Calculated properties

At the PBE+D3(BJ) level, 2H β-GaSe (remark: without LO-TO splitting) shows a top optical phonon of 310 cm⁻¹. In experiments on it, the highest zone-centre phonon is 306.4 cm⁻¹ (hexagonal layered (beta), single crystal, Raman scattering).
According to GGA-PBE, tetragonal O$_{3}$W [P4/nmm, #129] has a transverse speed of sound in a polycrystal of 3.593 km/s and an elastic Debye temperature of 488.7 K. Experiment gives O3W (phase not stated) a Debye temperature of 380 K (1 to 55 K, calorimetric, heat capacity).
At the MACE-MPA-0 (machine-learned potential) level, orthorhombic GaLuPb [Imma, #74] shows a lowest optical phonon at the zone centre (negative if imaginary) of -44.86 cm⁻¹.
At the r2SCAN+D3(BJ) level, CdI2-type I$_{2}$Mg ((0001) biaxial strain, ε = +1.6%) shows a volume of 35 Å³ per atom. In experiments on unstrained I2Mg (P-3m1), the volume is 34.18 Å³/atom (150 K, diffraction).
At the GGA-PBEsol level, trigonal AlGaInSb$_{3}$ [P3m1, #156] (uniaxial [1$\bar{1}$00] strain of +1%) shows a lattice constant a of 4.458 Å, a lattice constant c of 10.84 Å, a density of 5.171 g/cm³, a mean distance to the nearest neighbour of 2.682 Å, a shortest distance from Ga to its first shell of neighbours of 2.659 Å and a longest distance from Ga to its first shell of neighbours of 2.699 Å.
At the GGA-PBEsol level, tetragonal Ga$_{2}$Th [I4$_{1}$/amd, #141] ((001) biaxial strain, ε = +1.6%) shows a volume of 22 Å³ per atom. Experimentally, unstrained Ga2Th (I41/amd) has a volume of 22.10 Å³/atom (diffraction).
At the vdW-DF2 level, rhombohedral ordered Ga$_{0.6}$Al$_{0.4}$Sb [R3m, #160] shows a volume of 33 Å³ per atom.
At the HSE06@PBE level, hexagonal O$_{3}$Y$_{2}$ [P6/mmm, #191] (relaxed from P321) shows a computed smallest direct gap of 3.966 eV. In experiments on O3Y2 (Ia-3), the band gap is 5.5 eV.